DFT results

compound, symmetry, case, theory, remark, result, expt.
Ca2MgRhO6, R-3, -, OFR2, not the ground state, electronic density of states near the Fermi level (within about 0.2 eV) 0.282 states/eV per atom; spin polarization near E_F 13.34 %; largest atomic spin magnetic moment 1.283 μB, -
CsCl-type rhodium aluminide, -, +2% biaxial (110) strain at constant perpendicular cell length, DFT-LDA, -, electronic density of states near the Fermi level (within about 0.2 eV) 0.354 states/eV per atom; avg. Fermi velocity v_F 4.858 10⁵ m/s, -
Ta3C2, Cmcm, -, AM05, -, electronic density of states near the Fermi level (within about 0.2 eV) 0.386 states/eV per atom, -
rhombohedral LaLuAsBi, "R3m, no. 160", -, WC, -, electronic density of states near the Fermi level (within about 0.2 eV) 0.179 states/eV per atom; avg. Fermi velocity v_F 5.816 10⁵ m/s, -
rhombohedral WSiC2, "R3m, no. 160", -0.8% uniaxial deformation along [1-100], DFT (r2SCAN), -, electronic density of states near the Fermi level (within about 0.2 eV) 0.393 states/eV per atom; avg. Fermi velocity v_F 3.474 10⁵ m/s; energy relative to the unstrained structure 0.933 meV/atom; uniaxial stress σ (positive in tension) -3.078 GPa, -
tetragonal Al2GaP2As, "I4mm, no. 107", +0.5% isotropic strain within the (110) plane, hybrid DFT (HSE06), -, electronic density of states near the Fermi level (within about 0.2 eV) 0.315 states/eV per atom, -
cubic manganese monogermanide, "P213, no. 198", parallel spin configuration, DFT (r2SCAN), -, electronic density of states near the Fermi level (within about 0.2 eV) 0.462 states/eV per atom; spin polarization near E_F -14.46 %; largest atomic spin magnetic moment 2.748 μB, "MnGe (B20 cubic, P213): ordered moment 1.83 μB (for Mn, 10 K, neutron powder diffraction)"
trigonal LaAuZnBi2, "P3m1, no. 156", -, hybrid DFT (HSE06), -, electronic density of states near the Fermi level (within about 0.2 eV) 0.024 states/eV per atom, -
monoclinic PdPtCu2O4, "P2/m, no. 10", -1% uniaxial deformation along [001], DFT (r2SCAN), -, electronic density of states near the Fermi level (within about 0.2 eV) 0.727 states/eV per atom; uniaxial stress σ (positive in tension) -2.781 GPa, -
tetragonal Zn2ScPd3, "P4/mmm, no. 123", -, hybrid DFT (HSE06), -, electronic density of states near the Fermi level (within about 0.2 eV) 0.252 states/eV per atom, -
monoclinic B4N2PSb, "Cm, no. 8", -1% isotropic strain within the (100) plane, r²SCAN+rVV10, -, electronic density of states near the Fermi level (within about 0.2 eV) 0.114 states/eV per atom; ⟨σ_∥⟩ (tension positive) -3.963 GPa, -
rhombohedral TaNbPtCo3, "R3m, no. 160", -, MS1, -, electronic density of states near the Fermi level (within about 0.2 eV) 1.062 states/eV per atom, -
tetragonal La2PdMgSb2O2, "P-4m2, no. 115", -, MS-PBEl, -, electronic density of states near the Fermi level (within about 0.2 eV) 0.301 states/eV per atom, -
orthorhombic MgRuCuZn, "Pmmm, no. 47", +2.4% isotropic strain within the (001) plane, vdW-DF2, -, electronic density of states near the Fermi level (within about 0.2 eV) 0.500 states/eV per atom; avg. Fermi velocity v_F 3.749 10⁵ m/s; energy relative to the unstrained structure 9.111 meV/atom; ⟨σ_∥⟩ (tension positive) 3.840 GPa, -
In3PBi2, P4/mmm, -, r²SCAN+rVV10, -, electronic density of states near the Fermi level (within about 0.2 eV) 0.492 states/eV per atom, -
SnGe4C, P3m1, -, DFT (r2SCAN), -, electronic density of states near the Fermi level (within about 0.2 eV) 0.138 states/eV per atom, -